Formula  Symmetry  Case  Method  Result
CsPd2Si2  I4/mmm  -  DFT-r2SCAN  net spin moment 0.0 μB/atom
TiSe2S  P2_1/m, No. 11  -  DFT-r2SCAN  atomic volume 23 Å3/atom
Lu2SrO4  Pnma, No. 62  site: Sr  an estimate of Ce³⁺'s light (r²SCAN+U ΔSCF and a learned potential's force constants, scaled to measurement)  estimated photon energy of 5d → 4f emission from trivalent cerium 2.71 eV
AlAuTe2  I-42d, No. 122  -  r²SCAN+rVV10  D_calc 6.73 g/cc; ΔE vs. competing phases 47 meV atom⁻¹; E_coh per atom 3.44 eV atom⁻¹